DFT results

We ran r2SCAN on Zn8S3SeTe4 (P3m1) (remark: without LO-TO splitting) and found that its highest Γ-point phonon frequency is 326 cm⁻¹.
We ran HSEsol on Y2Cu2Ga (Cmmm) (remark: without LO-TO splitting) and found that its highest Γ-point phonon frequency is 210 cm⁻¹.
We ran HSE06 on CdZn5Te5Se (Cm) and found that its computed E_gap is 1.6 eV.
We ran SevenNet-l3i5 (machine-learned potential) on GeRu2O6 (P-31m) (remark: doubtful: the cell is unstable against strain in DFT) and found that its C11 is -2341 GPa, its C12 is 2821 GPa, its C13 is 198.6 GPa, its C33 is 315.8 GPa and its C44 is 26.37 GPa.
When SnMgAsSb (R3m) is calculated with HISS+SOC, the computed E_gap is 0.7 eV.
We ran LDA on AgCaTeCl (R-3m) and found that its electron effective mass m* is 0.25 m0.
We ran PET-MAD-S 1.6 (machine-learned potential) on SrLaNS (R3m) and found that its bulk elastic modulus is 74 GPa.
When AlNiTa4 (I422) is calculated with r2SCAN, the formation enthalpy is -0.2 eV/atom.
We ran PBEsol on Cr3Rb3Te5S (Cm) and found that its magnetization M is 0.8 μB per atom.
We ran PBEsol on Pt2HfSi2 (I4/mmm) (lattice fixed to that of HfNi2Si2) (remark: without LO-TO splitting) and found that its highest Γ-point phonon frequency is 787 cm⁻¹.
We ran SevenNet-0 (machine-learned potential) on NiSi2 (Pnnm) (remark: doubtful: it relaxed to a cell whose proportions differ from the given one's by over 8%) and found that its cell volume per atom is 14 Å^3/atom. In experiments on NiSi2 (Fm-3m), the volume is 13.17 Å³/atom (diffraction).
When CuRhTe4 (P2/m) (uniaxial strain ∥ [100]: +1.6%) is calculated with PBEsol+DMFT, the largest long-lived d-shell local moment in the paramagnetic state is 0.027 μ_B, the max. d-shell μ_inst is 1.145 μ_B and the quasiparticle mass renormalization is 1.021.
When HgLaMg2P3 (P63/mmc) (uniaxial strain ∥ [11-20]: +2.4%) is calculated with CHGNet 0.3.0 (machine-learned potential) (remark: without LO-TO splitting), the highest Γ-point phonon frequency is 302 cm⁻¹.
We ran PBEsol on In2Cu6N (Fm-3m) and found that its cell volume per atom is 13 Å^3/atom.
We ran rVV10 on HfSn2S5Se (P3m1) and found that its density ρ is 5.081 g/cm3, its mean nearest-neighbour distance is 2.620 Å, its lattice parameter a is 3.737 Å, its unit cell dimension c is 17.70 Å and its avg. NN distance at the Hf site (6 neighbors) is 2.639 Å.
We ran r2SCAN on CuAu-type InCuS2 and found that its polycrystalline P-wave velocity is 4.823 km/s, its isotropic aggregate V_S is 2.402 km/s and its Debye characteristic temperature from elastic data is 289.9 K. When InCuS2 (chalcopyrite, I-42d) is measured, the Debye temperature is 264 K.